BeCdGe2As4 [I-4] by HSE06 => calculated band gap 1.04 eV
Ba2ZnSi2O7 [C2/c] by HSE06 => calculated band gap 5.92 eV
TlYP2Se6 [P21] by r²SCAN => calculated band gap 1.82 eV
Mg2HgTe3 [Cc] by evGW0 => calculated band gap 2.57 eV
Ta2S9 [P-1] by HSE06 => calculated band gap 1.75 eV
TiTa3B4 [Pmm2] by r²SCAN => calculated band gap 0.00 eV
Ba3FeNb2O9 [P-3m1] by r2SCAN+U => calculated band gap 1.48 eV
Mg4CdSe5 [R3m] by HSE06 => calculated band gap 2.69 eV
samarium pyrogermanate [C2/m] by HSE06 (remark: 4f levels left out) => calculated band gap 5.73 eV
Na2Ni3O5 [P-1] by r2SCAN+U => calculated band gap 0.18 eV
Y4CN [C2/m] by r²SCAN => calculated band gap 0.00 eV
Sc2Se2S [C2/m] by HSE06 => calculated band gap 1.53 eV
wolframite-type manganese tungstate by r²SCAN => calculated band gap 1.87 eV
In5SnSb3Te [P1] by HSE06 (remark: without spin-orbit coupling) => calculated band gap 0.20 eV
MgSbO3 [R3] by HSE06 => calculated band gap 3.06 eV
Tb2H4Se [R-3m] by HSE06 (remark: 4f levels left out) => calculated band gap 1.89 eV
Sr2CaMoO6 [I4/m] by HSE06 => calculated band gap 3.70 eV; vs experimental value: Sr2CaMoO6 (P21/c): band gap = 2.7 eV (powder, diffuse reflectance)
B-niobium pentoxide [C2/c], spin polarization neglected by r²SCAN => calculated band gap 3.05 eV; vs experimental value: Nb2O5 (U3O8 type): band gap = 3.3 eV
Cu2MoSe4 [I-42m] by an optimally tuned hybrid with spin-orbit coupling => calculated band gap 1.63 eV
defect chalcopyrite cadmium gallium telluride by HSE06 => calculated band gap 2.02 eV
Mg2CdZn2Te5 [I-4m2] by HSE06 => calculated band gap 2.26 eV
CaCdSi2P4 [C2] by r²SCAN => calculated band gap 0.92 eV
PdGa [P213] by revTPSS => calculated band gap 0.00 eV
Y4CoGe8 [Pmm2] by r²SCAN => calculated band gap 0.00 eV
Rb2GeBr2F4 [I4/mmm] by HSE06 => calculated band gap 5.04 eV
InGa7N8 [Cm] by DD-r2SCANH with spin-orbit coupling => calculated band gap 3.15 eV
SrPbGeO4 [P212121] by HSE06 => calculated band gap 4.82 eV
SrAg2O2 [I41/amd] by HSE06 => calculated band gap 2.66 eV
ZrNbO4 [C2/m] by r2SCANh => calculated band gap 1.01 eV
double perovskite LiLa2RuO6 by HSE06 => calculated band gap 2.57 eV
ScInSe3 [Cmc21] by HSE06 => calculated band gap 1.39 eV
Pb2HfZrO6 [R3] by HSE06 => calculated band gap 4.08 eV